RhGe2 in Fm-3m / WC / volume: 17 Å3/atom
Mg2AuCu in P4/mmm / r2SCAN / volume: 16 Å3/atom
SnGe2Si5 in I-42m / vdW-DF-C09 / volume: 23 Å3/atom
ZnAl2SnAs4 in I-42m / r²SCAN+SOC / volume: 24 Å3/atom
BPS4 in I222 / r²SCAN+D3(BJ) / volume: 22 Å3/atom [experimental value: volume = 22.15 Å³/atom (diffraction)]
AlSCl in R3m / rev-vdW-DF2 / volume: 23 Å3/atom
Zn3Cd2In2S8 in F222, biaxially strained by -1.2% in the (001) plane / PET-OMat-S+D3(BJ) (machine-learned potential) / volume: 23 Å3/atom
Ca2Zn2SiGe in P-6m2 / LDA / volume: 20 Å3/atom